{"compound": "orthorhombic BaGe₄Rh₂S₆", "space_group": "Pbca, #61", "method": "r²SCAN + spin-orbit coupling", "r²SCAN energy gap with spin-orbit interaction [eV]": 1.58}
{"compound": "tetragonal Al₂B₈Ba₄Br₃NaO₁₈", "space_group": "P4₂nm, #102", "method": "r²SCAN + spin-orbit coupling", "r²SCAN energy gap with spin-orbit interaction [eV]": 4.32}
{"compound": "orthorhombic NO₂SrTa", "space_group": "Pmn2₁, #31", "method": "r²SCAN + spin-orbit coupling", "r²SCAN energy gap with spin-orbit interaction [eV]": 1.42, "lab value": "NO2SrTa (alloy, I4/mcm): band gap = 2.16 eV (diffuse reflectance)"}
{"compound": "orthorhombic AgBr₄H₂Rb", "space_group": "I222, #23", "method": "r²SCAN + spin-orbit coupling", "r²SCAN energy gap with spin-orbit interaction [eV]": 3.45}
{"compound": "CsAcTa2O7", "space_group": "P4/mmm", "method": "r²SCAN + spin-orbit coupling", "r²SCAN energy gap with spin-orbit interaction [eV]": 2.81}
{"compound": "trigonal As₂CeLi₂", "space_group": "P3̄m1, #164", "method": "r²SCAN + spin-orbit coupling", "r²SCAN energy gap with spin-orbit interaction [eV]": 0.70}
{"compound": "trigonal F₆LaLiSr", "space_group": "P3, #143", "method": "r²SCAN + spin-orbit coupling", "r²SCAN energy gap with spin-orbit interaction [eV]": 7.22}
{"compound": "triclinic C₁₆H₆AuCuF₁₀N₂", "space_group": "P1, #1", "method": "r²SCAN + spin-orbit coupling", "r²SCAN energy gap with spin-orbit interaction [eV]": 2.67}